{"formula": "HfZr2WO8", "sg": "P-4m2", "xc": "GGA-PBEsol", "volume [Å³ per atom]": 11}
{"formula": "InAlP2", "sg": "Cm", "xc": "GFN1-xTB (tight binding)", "volume [Å³ per atom]": 24}
{"formula": "thallium indium sulfide (TlInS2)", "sg": "I222", "xc": "vdW-DF", "volume [Å³ per atom]": 30, "observed": "TlInS2 (P63/mmc): volume = 23.63 Å³/atom (diffraction)"}
{"formula": "CoNiSi4", "sg": "Pmmn", "xc": "r²SCAN", "volume [Å³ per atom]": 13}
{"formula": "WSSe", "sg": "R3m", "xc": "MACE-MPA-0+D3(BJ) (machine-learned potential)", "volume [Å³ per atom]": 19}
{"formula": "ThAgPO", "sg": "P4/nmm", "xc": "GGA-PBEsol", "volume [Å³ per atom]": 17}
{"formula": "zinc blende aluminium antimonide", "xc": "RPBE", "volume [Å³ per atom]": 31, "observed": "volume = 28.86 Å³/atom (diffraction)"}
{"formula": "NbSi2C3", "sg": "P3m1", "xc": "MACE-MPA-0 (machine-learned potential)", "volume [Å³ per atom]": 12}
{"formula": "Ta4Nb2CN2", "sg": "C2", "xc": "PET-OMat-S (machine-learned potential)", "volume [Å³ per atom]": 14}
{"formula": "TiSn3O8", "sg": "P3m1", "xc": "MACE-MPA-0 (machine-learned potential)", "volume [Å³ per atom]": 29}
{"formula": "PtNiSi2", "sg": "Pmc21", "xc": "PET-OMat-S (machine-learned potential)", "volume [Å³ per atom]": 14}
{"formula": "CoNi2RuSi8", "sg": "P4/mmm", "xc": "GGA-PBE", "volume [Å³ per atom]": 14}
{"formula": "Ta2NbN3", "sg": "P-62m", "xc": "PET-OMat-S (machine-learned potential)", "volume [Å³ per atom]": 12}
{"formula": "Ni5Pd3Ag2Cu2In4", "sg": "Cm", "xc": "r²SCAN", "volume [Å³ per atom]": 15}
{"formula": "W4GaS8", "sg": "F-43m", "xc": "PET-OMat-S (machine-learned potential)", "volume [Å³ per atom]": 18}
{"formula": "manganese monoantimonide (MnSb)", "sg": "P6_3/mmc", "xc": "PET-OMat-S (machine-learned potential)", "volume [Å³ per atom]": 20, "observed": "volume = 21.42 Å³/atom (diffraction)"}